CrZn8 (I4/mmm) was studied in PBEsol, where its volume equals 13.7 Å³ per atom.
Within r2SCAN, YAgTiS4 (Imma) is found to have a volume of 22.1 Å³ per atom.
Within CHGNet 0.3.0 (machine-learned potential), Cs2LiCrBr6 (P-3m1) is found to have a volume of 33.4 Å³ per atom.
Within HISS, Ti6Cu4InPb5 (Amm2) is found to have a volume of 18.3 Å³ per atom.
Ga2Sn2Bi (I4/mmm) was studied in r2SCAN, where its volume equals 25.1 Å³ per atom.
Li3Ag2Cu (Amm2) was studied in PBEsol, where its volume equals 14.8 Å³ per atom.
Sr2Zn3As2O2 (I4/mmm) was studied in PET-OMat-S (machine-learned potential), where its volume equals 18.1 Å³ per atom.
Lu2Ge2O7 (C2/m) was studied in r2SCAN+D3(BJ), where its volume equals 13.5 Å³ per atom. When Lu2Ge2O7 (P41212) is measured, the volume is 12.57 Å³/atom (diffraction).
Zn2In2O5 (R3m) was studied in MACE-MPA-0 (machine-learned potential), where its volume equals 13.5 Å³ per atom.
Within MACE-MPA-0 (machine-learned potential), Ca2CoCu2O5 (Cmmm) is found to have a volume of 12.3 Å³ per atom.
Within PET-OMAD-S (machine-learned potential), Mg2Pd3Pb (C2/m) is found to have a volume of 16.8 Å³ per atom.
PtCuAl (P-3m1) was studied in EAM (force field), where its volume equals 13.5 Å³ per atom.
Mg4La6BC (C2/m) was studied in SevenNet-0 (machine-learned potential), where its volume equals 29.0 Å³ per atom.
Within PBEsol, Ge4Se5O3 (P1) is found to have a volume of 22.6 Å³ per atom.
Within HSE06, RbMgAuTe2 (Cmme) is found to have a volume of 35.2 Å³ per atom.
CdIn2SnAsP3 (Cm) was studied in PBEsol, where its volume equals 25.9 Å³ per atom.